DFT results

* TbNiSn in Pnma: GGA-PBE lattice constant a 7.182 Å, b lattice parameter 4.476 Å, lattice parameter c 7.674 Å; vs experiment: a = 7.149, b = 4.459, c = 7.664 Å (single crystal, single-crystal XRD, on the paper's own axes)
* Ga₄Se₃S in P3m1: PBE+D3(BJ) lattice constant a 3.725 Å, lattice parameter c 15.80 Å, calculated density 4.789 g/cm³, avg. NN distance rNN 2.436 Å
* Cr₆Fe₆B in Fd3̄m: GGA-PBE lattice constant a 10.44 Å
* W3MoO12 in I4mm, -0.5% biaxial strain in the (001) plane: GGA-PBEsol lattice constant a 7.487 Å, lattice parameter c 7.913 Å, calculated density 6.286 g/cm³, avg. NN distance rNN 1.821 Å, shortest W–neighbor distance in the first coordination shell 1.750 Å, longest W–X distance (X = first-shell neighbor) 1.897 Å
* TaSbO₅ in P2/m, +1.6% biaxial strain in the (001) plane: GGA-PBE lattice constant a 6.931 Å, b lattice parameter 3.920 Å, lattice parameter c 7.757 Å, calculated density 6.331 g/cm³, avg. NN distance rNN 1.956 Å, shortest O–neighbor distance in the first coordination shell 1.904 Å
* La₂NClI₂ in P4̄m2: GGA-PBEsol lattice constant a 4.914 Å, lattice parameter c 7.010 Å, calculated density 5.701 g/cm³, avg. NN distance rNN 2.946 Å
* YSc₂InN₄ in R3̄m, -2.4% uniaxial strain along [0001]: GGA-PBEsol lattice constant a 3.296 Å, lattice parameter c 30.95 Å, calculated density 5.981 g/cm³, avg. NN distance rNN 2.275 Å, shortest Y–neighbor distance in the first coordination shell 2.362 Å, longest Y–X distance (X = first-shell neighbor) 2.362 Å
* CuGaOTe in P3m1, at 1.5 GPa: GGA-PBEsol lattice constant a 3.537 Å, lattice parameter c 6.564 Å, calculated density 6.466 g/cm³, avg. NN distance rNN 2.147 Å, shortest Te–neighbor distance in the first coordination shell 2.514 Å, longest Te–X distance (X = first-shell neighbor) 2.782 Å
* CoTi in Pm3̄m: GGA-PBEsol lattice constant a 2.941 Å, calculated density 6.975 g/cm³, avg. NN distance rNN 2.547 Å, shortest Co–X distance (X any atom) 2.547 Å; vs experiment: a = 2.995 Å (CsCl type)
* Ag₂AsO₃F in C2/c, -1.5% uniaxial strain along [100]: GGA-PBEsol lattice constant a 9.620 Å, b lattice parameter 5.404 Å, lattice parameter c 15.19 Å, calculated density 6.045 g/cm³, avg. NN distance rNN 1.882 Å, shortest Ag–neighbor distance in the first coordination shell 2.277 Å
* Cu₂FeSnS₄ in I4̄2m: GGA-PBE lattice constant a 5.474 Å, lattice parameter c 10.73 Å, calculated density 4.441 g/cm³, avg. NN distance rNN 2.326 Å; vs experiment: a = 5.449, c = 10.726 Å (diffraction), density 4.4 g/cm³ (stannite, average for mineral)
* LaFeO₃ in Pnma, +1.5% biaxial strain in the (010) plane: GGA-PBEsol lattice constant a 5.467 Å, b lattice parameter 7.533 Å, lattice parameter c 5.529 Å, calculated density 7.081 g/cm³, avg. NN distance rNN 2.038 Å, shortest Fe–neighbor distance in the first coordination shell 1.915 Å; vs experiment: LaFeO3 (Pnma): a = 5.551, b = 7.854, c = 5.545 Å (powder XRD, on the paper's own axes); unstrained LaFeO3 (orthorhombic, Pnma): density 6.63 g/cm³
* KCoP₂O₇ in P1̄: PBE+U lattice constant a 6.683 Å, b lattice parameter 6.771 Å, lattice parameter c 7.254 Å
* delta3-MoN, +1.5% biaxial strain in the (0001) plane: GGA-PBE lattice constant a 5.833 Å, lattice parameter c 5.605 Å, calculated density 8.845 g/cm³, avg. NN distance rNN 2.153 Å, shortest N–neighbor distance in the first coordination shell 2.140 Å, longest N–X distance (X = first-shell neighbor) 2.235 Å; vs experiment: unstrained MoN (hexagonal): density 9.18 g/cm³ (theoretical density); unstrained MoN (hexagonal, N superlattice, P63mc): a = 5.725, c = 5.608 Å
* MgGeO2 in Cmc21, +0.75% uniaxial strain along [010]: rev-vdW-DF2 lattice constant a 4.285 Å, b lattice parameter 4.545 Å, lattice parameter c 9.928 Å, calculated density 4.430 g/cm³, avg. NN distance rNN 1.942 Å, shortest Ge–neighbor distance in the first coordination shell 1.906 Å
* CdZn₃O₄ in Cm, -1% biaxial strain in the (100) plane: GGA-PBEsol lattice constant a 22.45 Å, b lattice parameter 3.269 Å, lattice parameter c 5.739 Å, calculated density 6.071 g/cm³, avg. NN distance rNN 1.988 Å, shortest Cd–neighbor distance in the first coordination shell 2.147 Å
* GeSi2N4 in R3m, -2.4% uniaxial strain along [1-100]: GGA-PBE lattice constant a 5.542 Å, lattice parameter c 13.91 Å, calculated density 4.904 g/cm³, avg. NN distance rNN 1.848 Å, shortest N–neighbor distance in the first coordination shell 1.785 Å, longest N–X distance (X = first-shell neighbor) 1.989 Å
* Co2HfSiGe in Pbcm: GGA-PBE lattice constant a 7.471 Å, b lattice parameter 6.987 Å, lattice parameter c 5.196 Å
* α-Li₃AlH₆, +3% uniaxial strain along [0001]: GGA-PBEsol lattice constant a 7.888 Å, lattice parameter c 9.638 Å, calculated density 1.033 g/cm³, avg. NN distance rNN 1.793 Å, shortest H–neighbor distance in the first coordination shell 1.745 Å, longest H–X distance (X = first-shell neighbor) 2.067 Å; vs experiment: unstrained Li3AlH6 (R-3): a = 8.071, c = 9.513 Å (diffraction), density 1.02 g/cm³
* Cu₂ZnGeSe₄ in I4̄, -1.5% biaxial strain in the (001) plane: GGA-PBEsol lattice constant a 5.488 Å, lattice parameter c 11.28 Å, calculated density 5.678 g/cm³, avg. NN distance rNN 2.384 Å, shortest Se–neighbor distance in the first coordination shell 2.368 Å, longest Se–X distance (X = first-shell neighbor) 2.430 Å; vs experiment: unstrained Cu2ZnGeSe4 (tetragonal): density 5.5 g/cm³ (experimental); unstrained Cu2ZnGeSe4 (I-4): a = 5.61 Å (X-ray diffraction)
* PdNi3 in C2/m, +1.6% uniaxial strain along [001]: GGA-PBE lattice constant a 8.104 Å, b lattice parameter 3.628 Å, lattice parameter c 7.422 Å, calculated density 9.653 g/cm³, avg. NN distance rNN 2.505 Å, shortest Pd–neighbor distance in the first coordination shell 2.550 Å
* TaMoC₂ in Imm2: GGA-PBEsol lattice constant a 2.942 Å, b lattice parameter 5.689 Å, lattice parameter c 5.127 Å, calculated density 11.64 g/cm³, avg. NN distance rNN 2.184 Å
* NbWSe₃S, freestanding sheet: GGA-PBEsol lattice constant a 6.637 Å, b lattice parameter 11.53 Å, avg. NN distance rNN 2.481 Å, thickness excluding van der Waals radii 3.394 Å
* ε-Fe, +3% uniaxial strain along [11-20]: GGA-PBE (remark: doubtful) lattice constant a 2.462 Å, lattice parameter c 3.865 Å, calculated density 8.976 g/cm³, avg. NN distance rNN 2.400 Å, shortest Fe–neighbor distance in the first coordination shell 2.400 Å, longest Fe–X distance (X = first-shell neighbor) 2.532 Å; vs experiment: unstrained Fe (Im-3m): density 7.874 g/cm³ (at STP)
* MnBi2Te4 in R-3m: rev-vdW-DF2 lattice constant a 4.318 Å, lattice parameter c 41.03 Å, calculated density 7.394 g/cm³, avg. NN distance rNN 2.996 Å; vs experiment: a = 4.324, c = 40.888 Å (295 K, X-ray powder diffraction)
* Sn₂SSe, freestanding sheet, +1.6% uniaxial strain in its plane, at right angles to a shortest lattice vector: GGA-PBE lattice constant a 4.112 Å, b lattice parameter 4.540 Å, avg. NN distance rNN 2.677 Å, thickness excluding van der Waals radii 8.465 Å, shortest S–neighbor distance in the first coordination shell 2.615 Å, longest S–X distance (X = first-shell neighbor) 2.704 Å
* Pb₂ZrHfO₆ in P4/mmm: GGA-PBE lattice constant a 4.174 Å, lattice parameter c 8.351 Å, calculated density 8.903 g/cm³, avg. NN distance rNN 2.257 Å, shortest Pb–X distance (X any atom) 2.949 Å
* W₂MoSi₆ in C222: GGA-PBEsol lattice constant a 4.576 Å, b lattice parameter 7.934 Å, lattice parameter c 6.593 Å, calculated density 8.771 g/cm³, avg. NN distance rNN 2.556 Å, shortest Si–neighbor distance in the first coordination shell 2.550 Å
* RbPbI₂Br in Pmmm, at 8 GPa: LDA lattice constant a 3.755 Å, b lattice parameter 5.351 Å, lattice parameter c 7.958 Å, calculated density 6.505 g/cm³, avg. NN distance rNN 3.007 Å, shortest Rb–neighbor distance in the first coordination shell 3.646 Å
* NiSbTe₄ in P2/m, -1.6% uniaxial strain along [100]: PBE+D3(BJ) lattice constant a 5.174 Å, b lattice parameter 4.010 Å, lattice parameter c 7.464 Å, calculated density 7.415 g/cm³, avg. NN distance rNN 2.696 Å, shortest Ni–neighbor distance in the first coordination shell 2.631 Å
* TaWMoP3 in R3: GGA-PBEsol lattice constant a 5.607 Å, lattice parameter c 9.667 Å, calculated density 10.48 g/cm³, avg. NN distance rNN 2.460 Å
* Ag₂CuSn in P3m1: GGA-PBE lattice constant a 3.110 Å, lattice parameter c 8.929 Å, calculated density 8.837 g/cm³, avg. NN distance rNN 2.773 Å